Calculations on CuFeO2 (space group #12) (+2.4% (001) biaxial strain) with DFT (PBEsol) yield a volume per atom of 11.3 Å^3/atom. As measured, unstrained CuFeO2 (R-3m) has a volume of 11.41 Å³/atom (diffraction). Calculations on YGaI2Cl2 (space group #2) (+1% (001) biaxial strain) with vdW-DF yield a directionally averaged hole effective mass (harmonic mean) of 0.794 m0. Calculations on V2AgO6 (space group #2) (under an applied pressure of 2 GPa) with DFT (PBEsol) yield an a-axis length of 3.584 Å, a cell parameter along the b axis of 4.956 Å, a unit cell dimension c of 6.558 Å, a theoretical density of 5.046 g/cc, an average distance from each atom to its closest neighbor of 1.769 Å and a minimum distance from O to its nearest neighbors of 1.672 Å. With PET-OMat-S (machine-learned potential), we obtain for UO3 (space group P212121) a volume per atom of 13.8 Å^3/atom. As measured, UO3 (Pm-3m) has a volume of 18.06 Å³/atom (diffraction). Calculations on MgTa5O12 (space group #5) with DFT (PBEsol) yield a formation enthalpy of -2.63 eV per atom. Calculations on ZnTe (space group #62) with rev-vdW-DF2 yield a bulk modulus of 20 GPa. In the lab, ZnTe (cubic ZnS type, F-43m) shows a bulk modulus of 51 GPa (mean cation polyhedral modulus, equals crystal's by symmetry). Calculations on BaYO6I (space group P312) with r2SCAN meta-GGA yield a bulk modulus of 79 GPa. Calculations on Mo3Rh2Cu3 (space group #155) with MACE-MPA-0 (machine-learned potential) yield a volume per atom of 14.3 Å^3/atom. With HSE06 hybrid DFT, we obtain for HgZrF6 (space group #163) a calculated direct gap Eg,dir of 5.861 eV. Calculations on C5H6IN3O2 (space group P212121) with r2SCAN+D3(BJ) yield an a-axis length of 6.717 Å, a cell parameter along the b axis of 8.968 Å, a unit cell dimension c of 13.62 Å, a theoretical density of 2.163 g/cc, an average distance from each atom to its closest neighbor of 1.202 Å and a minimum distance from O to its nearest neighbors of 1.228 Å. As measured, it has a = 6.702, b = 9.243, c = 13.476 Å (173 K, diffraction, on the paper's own axes). With HSE06+D3, we obtain for AsNS2Cl6 (space group #71) (with the lattice vectors of SbNS2Cl6) an average distance from each atom to its closest neighbor of 2.017 Å and a ⟨d⟩ from the As site to its 6 NNs of 2.250 Å. With HISS, we obtain for Xe (space group #166) (under an applied pressure of 4 GPa) (remark: doubtful: it includes the strain energy of another functional's geometry) an enthalpy referenced to the face-centred cubic phase of -0.020 meV per atom. With vdW-DF-cx, we obtain for rutile VO2 (space group #136) (+2.4% strain along the [110] axis, no transverse cell relaxation) a near-Fermi-level density of states (DOS, window half-width ≈ 0.2 eV) of 0.530 states/eV per atom, a spin polarization around the Fermi energy of 94.39 % and a maximum local spin moment of 1.056 Bohr magnetons. Calculations on CrS2 (space group #164) with HSE06 hybrid DFT yield a maximum local spin moment of 2.890 Bohr magnetons. With WC, we obtain for KTlO (space group #12) (-3.6% strain along the [010] axis, no transverse cell relaxation) a calculated direct gap Eg,dir of 1.751 eV. With Tersoff (force field), we obtain for ordered Ge0.4Si0.6 (space group #74) a volume per atom of 21.0 Å^3/atom. Calculations on Ag12In3Au (space group #42) with HSE06 hybrid DFT yield a formation enthalpy of -0.07 eV per atom. With rVV10, we obtain for C12H12S4 (space group P21/c) (at 6 GPa) (remark: doubtful: the cell isn't fully relaxed) an effective mass of electrons of 4.54 m0. Calculations on SrCaMg4O6 (space group #12) (+0.5% (001) biaxial strain) with r2SCAN meta-GGA yield a strain-induced change in total energy of 0.445 meV per atom and an average in-plane normal stress (+ tensile, − compressive) of 1.449 GPa. With r2SCAN meta-GGA, we obtain for Fr4MgP2 (space group R-3m) a theoretical density of 4.786 g/cc, an average distance from each atom to its closest neighbor of 3.140 Å, an a-axis length of 6.400 Å, a unit cell dimension c of 28.71 Å and a ⟨d⟩ from the Mg site to its 2 NNs of 2.381 Å. Calculations on InSb (space group #187) with r2SCAN meta-GGA (remark: doubtful: the k-mesh, or the interpolation on it, may be too coarse) yield an average distance from each atom to its closest neighbor of 3.365 Å, an a-axis length of 3.372 Å and a unit cell dimension c of 5.489 Å. With DFT (PBEsol), we obtain for rock-salt VN (space group Fm-3m) (at 4 GPa) a near-Fermi-level density of states (DOS, window half-width ≈ 0.2 eV) of 0.777 states/eV per atom and a mean carrier speed at the Fermi energy of 4.662 10⁵ m/s. With MACE-MPA-0 (machine-learned potential), we obtain for Sc2AlSi2 (space group #71) a volume per atom of 17.5 Å^3/atom. With DFT (PBEsol), we obtain for Ga2AlP3 (space group Cm) a volume per atom of 20.2 Å^3/atom.